crystal	space group	case	experiment	method	computed E_gap [eV]
Sr2HfSnO6	C2/m	-	-	HSE06@PBE	5.5
tetragonal barium titanate	#99	-1% isotropic strain within the (001) plane	unstrained BaTiO3 (tetragonal, P4mm): band gap = 3.3 eV	DFT-r2SCAN	2.4
ordered Ta0.75Nb0.25Ni2	#156	-	-	DFT-r2SCAN	0.0
AgAlO2	P63/mmc	-	AgAlO2 (orthorhombic β, Pna21): band gap = 2.95 eV	PBE+D3(BJ)	1.5
ordered Cd0.25Hg0.25Zn0.5S	#156	-3% (0001) biaxial strain, out-of-plane dimension fixed	-	DFT-r2SCAN	1.0
HgIn2As2Br2	#5	under +3.38% shear between [001] and [010]	-	HSE06@PBE	1.8
ordered Hf0.5Zr0.5S2	#115	-	-	HSE06@PBE	1.7
titanium nitride (TiN)	-	-1.5% isotropic strain within the (110) plane	unstrained TiN (rock-salt (B1), Fm-3m): band gap = 0 eV (a metal, no gap)	DFT (LDA)	0.0
6H-silicon carbide	-	P63mc configuration 2 prior to optimization	band gap = 3.0 eV (6H, 300 K)	DFT (LDA)	2.0
strontium zinc germanide (SrZn2Ge2)	#139	-1% isotropic strain within the (001) plane	unstrained SrZn2Ge2 (I4/mmm): band gap = 0 eV (metallic, no gap)	DFT-PBE	0.0
indium phosphide (InP)	-	-	band gap = 1.34 eV (zincblende, 300 K, direct)	DFT-r2SCAN	1.0
ordered Ga0.5Al1.5O3	#6	+0.8% isotropic strain within the (001) plane	Ga0.5Al1.5O3 (alloy, R-3c): band gap = 7.88 eV (film, XPS energy-loss onset)	GLLB-SC	5.9
TaWSSe3	Pm	+3% uniaxial strain along [100], other dimensions held	-	r2SCAN+D3(BJ)	0.0
SnSiGeO6	#1	-1.5% isotropic strain within the (001) plane	-	DFT-r2SCAN	3.7
Sn3S2Se4	#146	at 1.5 GPa	-	GW (G0W0 from PBE)	0.8
ordered W0.75Mo0.25O3	#25	-	-	HSE06@PBE	2.0